{"formula": "hexagonal Sc3Pd2Al3Si", "sg": "P-62m", "xc": "WC", "remark": "doubtful: it includes the strain energy of another functional's geometry", "formation energy [eV/atom]": -0.77}
{"formula": "double perovskite Ba2NiMoO6", "sg": "Fm-3m", "xc": "r2SCAN+rVV10", "volume [Å³/atom]": 12.9, "experiment": "volume 13.03 Å³/atom (diffraction)"}
{"formula": "InGa2AlSe6", "sg": "C2/c", "case": "(110) surface, 8.4 Å film", "xc": "r2SCAN", "ionization energy [eV]": 6.01}
{"formula": "orthorhombic Nb2V3Ru", "sg": "Cmmm", "xc": "AM05", "remark": "doubtful: it includes the strain energy of another functional's geometry", "formation energy [eV/atom]": -0.12}
{"formula": "tetragonal Ta2CuPtPd12", "sg": "I4/mmm", "xc": "HSE06", "density of states within about 0.4 eV of the Fermi level [states/eV per atom]": 0.374}
{"formula": "orthorhombic AgAu3Al4O8", "sg": "Imm2", "xc": "r2SCAN", "volume [Å³/atom]": 11.1}
{"formula": "cubic Ti5Ni3", "sg": "Im-3m", "xc": "MACE-MPA-0 (machine-learned potential)", "longitudinal speed of sound in a polycrystal [km/s]": 5.514, "transverse speed of sound in a polycrystal [km/s]": 2.507, "elastic Debye temperature [K]": 347.7}
{"formula": "tetragonal HfZr4C4N", "sg": "I4/mmm", "case": "(110)-oriented surface, d_slab = 7.0 Å", "xc": "PBEsol", "surface energy [J/m2]": 1.79}
{"formula": "CaMgP", "sg": "I4/mmm", "case": "Pb substituting for Mg, 1 in 10", "xc": "r2SCAN", "lattice constant a [Å]": 4.162, "lattice constant c [Å]": 14.99, "mean distance from the doped site to its 8 nearest neighbours [Å]": 3.001, "change in volume per atom [%]": 1.952}
{"formula": "cubic HgTe", "sg": "F-43m", "case": "Sb(Hg) center, 25% Sb substitution", "xc": "LDA", "remark": "doubtful", "extinction coefficient at 589 nm": 1.912, "refractive index at 193 nm": 1.167}
{"formula": "monoclinic In3Ga2Al3As8", "sg": "Cm", "xc": "r2SCAN", "lattice constant a [Å]": 13.70, "lattice constant b [Å]": 4.127, "lattice constant c [Å]": 14.29}
{"formula": "tetragonal Rb2TiBrI5", "sg": "I4mm", "case": "I(Br)^× center, 36-atom supercell, elemental reference states", "xc": "PET-OMat-S (machine-learned potential)", "formation energy [eV]": 0.61}
{"formula": "Sc2AlSi2", "sg": "P4/mbm", "case": "Tl substituting for Al, 1 in 6", "xc": "r2SCAN", "substitution energy [eV]": 1.43}
{"formula": "orthorhombic La2WN4", "sg": "Fddd", "case": "(010)-oriented surface, d_slab = 10.6 Å", "xc": "HISS", "ionization energy [eV]": 5.08}
{"formula": "hexagonal Sc5Sb3S", "sg": "P6_3/mcm", "xc": "r2SCAN", "density of states within about 0.4 eV of the Fermi level [states/eV per atom]": 0.681}
{"formula": "C40 NbSi2", "case": "(0001)-oriented surface, d_slab = 8.8 Å", "xc": "r2SCAN+rVV10", "remark": "doubtful: it includes the strain energy of another functional's geometry", "surface energy [J/m2]": 2.61}
{"formula": "tetragonal La4InTe3", "sg": "I4/mmm", "case": "(100)-oriented surface, d_slab = 6.4 Å", "xc": "PBEsol", "computed band gap [eV]": 0.00}
{"formula": "orthorhombic BaMgH4", "sg": "Cmcm", "case": "(110)-oriented surface, d_slab = 3.9 Å", "xc": "r2SCAN+SOC", "computed band gap [eV]": 3.44}
{"formula": "tetragonal Cu2FeSnS4", "sg": "I-42m", "case": "(100)-oriented surface, d_slab = 13.5 Å", "xc": "HSE06", "remark": "not the ground state; doubtful", "computed band gap [eV]": 0.34, "experiment": "bulk Cu2FeSnS4 (I-42m): optical gap 1.33 eV (powder, solvothermal spheres 0.4-0.6 um, approximate value)"}
{"formula": "monoclinic Fe2CoGaC", "sg": "P2/m", "case": "S(C) center, substitution level 1/6", "xc": "r2SCAN", "density of states within about 0.4 eV of the Fermi level [states/eV per atom]": 0.543, "spin polarisation near the Fermi level [%]": -40.40, "net spin moment of the cell [μB]": 31.97, "largest spin moment on one atom [μB]": 2.286}
{"formula": "orthorhombic CsHg2GaSe4", "sg": "I222", "xc": "HISS", "computed band gap [eV]": 2.75}
{"formula": "Sn3Ge2", "sg": "I-4m2", "case": "neutral Ge-on-Sn antisite (site 2 of 3), 30-atom cell, Sn-rich", "xc": "r2SCAN", "formation energy [eV]": -0.02}
{"formula": "tetragonal ScZr4TiSi4", "sg": "P4/m", "xc": "HSE06", "density of states within about 0.4 eV of the Fermi level [states/eV per atom]": 0.614}
{"formula": "orthorhombic CoNiSi4", "sg": "Pmmn", "case": "(100)-oriented surface, d_slab = 3.8 Å", "xc": "PET-OMat-S (machine-learned potential)", "surface energy [J/m2]": 1.45}